Simulation summary

[DFT-PBEsol] CNTi4 (Cmmm): DOS within ~0.4 eV of EF = 0.574 states/eV per atom
[LAK] MgSe2Zn (R3m) (remark: doubtful: it includes the strain energy of another functional's geometry): enthalpy of formation = -1.2 eV per atom
[DFT-PBE] Ga2InP3 (Imm2), (010)-oriented surface, t_film = 11.8 Å (remark: doubtful: it includes the strain energy of another functional's geometry): surface formation energy = 0.7 J m⁻²
[DFT-PBE] Ga4MgO8Zn (F-43m): theoretical max. energy gap near EF = 2.625 eV, theoretical HOMO-LUMO gap = 2.625 eV; vs observed: Zn0.5Mg0.5Ga2O4 (alloy, spinel, Fd-3m): optical gap = 4.75 eV (single crystal, optical absorption)
[r2SCANh] monoclinic InGaO3 (C2/m), (100) surface, 12.7 Å film: theoretical energy gap = 3.3 eV; vs observed: bulk InGaO3 (β-Ga2O3 type, C2/m): band gap = 3.3 eV (approximate)
[DFT-PBEsol] NbVO5 (Cm), (010) surface, 9.2 Å film: ionisation energy = 6.7 eV
[DFT-PBEsol] Ni2B (dinickel boride) (I4/mcm), substitutional C on the B site (C_B), substituted fraction x = 1/8: length of lattice vector a = 4.898 angstrom, cell parameter along the c axis = 4.240 angstrom, ⟨dNN⟩ (dopant site, 10-fold coordination) = 2.107 angstrom, change in cell volume per atom = -0.162 %
[vdW-DF-C09] BiIn2Sb (P4mm), neutral interstitial F (F_i), 32-atom supercell, elemental reference states (remark: doubtful: it includes the strain energy of another functional's geometry): E_f = -2.4 eV
[rev-vdW-DF2] alpha-germanium(II) selenide (Pnma), atomically thin sheet, 1L: CBM depth below vacuum = 3.5 eV; vs observed: GeSe (Pnma): electron affinity = 4.27 eV (ionisation energy less the band gap)
[r2SCAN0] Ga3AlAs4 (P3m1), neutral Al-on-Ga antisite (site 1 of 3), 32-atom cell: theoretical max. energy gap near EF = 2.477 eV, theoretical HOMO-LUMO gap = 2.477 eV; vs observed: Ga0.75Al0.25As (alloy, F-43m): band gap = 1.81 eV (film, 300 K, direct, reflectivity)
[DFT-PBEsol] HfN2Ti (P4/mmm), (110)-oriented surface, t_film = 4.4 Å: WF = 2.7 eV
[DFT (r2SCAN)] BInPSb (P3m1), (11-20)-oriented surface, t_film = 7.8 Å: theoretical min. direct gap = 1.174 eV
[DFT-PBEsol] C3GeSi4 (P-43m): mean atomic volume = 13 Å^3/atom
[DFT-PBE] YNbO4 (yttrium orthoniobate) (P2/c): reciprocal of the direction-averaged inverse hole effective mass = 1.794 mₑ
[hybrid DFT (HSE06)] C4Si3Ti (P3m1), (11-20)-oriented surface, t_film = 4.7 Å (remark: doubtful: the step to a band edge, which was taken from another method's bands, may not hold here): ionisation energy = 5.1 eV
[r2SCAN+rVV10] MgTe2Zn (P3m1), (11-20)-oriented surface, t_film = 8.9 Å (remark: doubtful: it includes the strain energy of another functional's geometry): surface formation energy = 0.4 J m⁻²
[revPBE] Al3Zn2 (C2/m), substitutional Hg on the Zn site (Hg_Zn), substituted fraction x = 1/14: DOS within ~0.4 eV of EF = 0.343 states/eV per atom
[PET-MAD-S 1.6 (machine-learned potential)] Sr2PbAl3Ge3H3 (R3): Debye temperature from elastic constants = 309.2 K
[PET-OMat-S (machine-learned potential)] InSb (indium monoantimonide) (I-4m2) (remark: doubtful): mean atomic volume = 36 Å^3/atom; vs observed: InSb (F-43m): volume = 34.12 Å³/atom (diffraction)
[DFT-PBEsol] C54-titanium disilicide, (001)-oriented surface, t_film = 4.3 Å: surface formation energy = 2.1 J m⁻²
[r2SCAN+D3(BJ)] PtSeTe (P3m1), neutral Se on the Te site (Se_Te), 27 atoms/cell: average outward displacement of the defect's nearest neighbors = -0.011 angstrom, max. displacement of host atoms = 0.044 angstrom
[HSE06@PBE] AlGa3N4 (Pm): theoretical energy gap = 3.5 eV; vs observed: AlGa3N4 (alloy, P63mc): band gap = 3.95 eV (film, 106 nm, 300 K, spectroscopic ellipsometry)
[MACE-MPA-0 (machine-learned potential)] AlN4ScY2 (R3m): second-order elastic constant C44 = 110.1 GPa, Poisson's ratio (Voigt–Reuss–Hill average) = 0.261, polycrystalline P-wave velocity = 7.958 km/s, isotropic aggregate VS = 4.524 km/s, Debye temperature from elastic constants = 647.2 K
[DFT-PBEsol] CaF8Mg3 (Pm-3m): max. Γ phonon freq. (computed cell) = 473.2 1/cm